First-principles data

Calculations on monoclinic Hf₂ZrC₂N [P2/m, no. 10] with PET-OMat-S (machine-learned potential) yield a cell volume per atom of 12 A^3/atom.
Calculations on scheelite-type zirconium germanate with SevenNet-l3i5 (machine-learned potential) yield a cell volume per atom of 11 A^3/atom. As measured, it has a volume of 10.41 Å³/atom (diffraction).
With DFT-PBE, we obtain for orthorhombic CdZnGeO₄ [Pmma, no. 51] a cell volume per atom of 12 A^3/atom.
With DFT (r2SCAN), we obtain for cubic Mo (molybdenum) [Im-3m, no. 229] a cell volume per atom of 16 A^3/atom. Experiment gives it a volume of 15.59 Å³/atom (diffraction).
With DFT (r2SCAN), we obtain for tetragonal Pb₄SnS₃Te₂ [I4mm, no. 107] a cell volume per atom of 30 A^3/atom.
With PET-OMat-S+D3(BJ) (machine-learned potential), we obtain for Hf3S5Se [Cm] a cell volume per atom of 22 A^3/atom.
Calculations on monoclinic HfTiSi₄ [C2/m, no. 12] with PET-MAD-S 1.6 (machine-learned potential) yield a cell volume per atom of 15 A^3/atom.
With MACE-MPA-0+D3(BJ) (machine-learned potential), we obtain for tetragonal Zr₂GeSiO₈ [I-4, no. 82] a cell volume per atom of 10 A^3/atom.
Calculations on monoclinic PtPdNi₂SiGe₃ [Pm, no. 6] with DFT-PBEsol yield a cell volume per atom of 14 A^3/atom.
With r2SCAN+D3(BJ), we obtain for tetragonal Sr₃Ca₅ [I4/mmm, no. 139] a cell volume per atom of 47 A^3/atom.
With DFT-PBEsol, we obtain for orthorhombic BaSrCuO₃ [Imm2, no. 44] a cell volume per atom of 16 A^3/atom.
Calculations on monoclinic TaW [P2/m, no. 10] with DFT-PBE yield a cell volume per atom of 17 A^3/atom.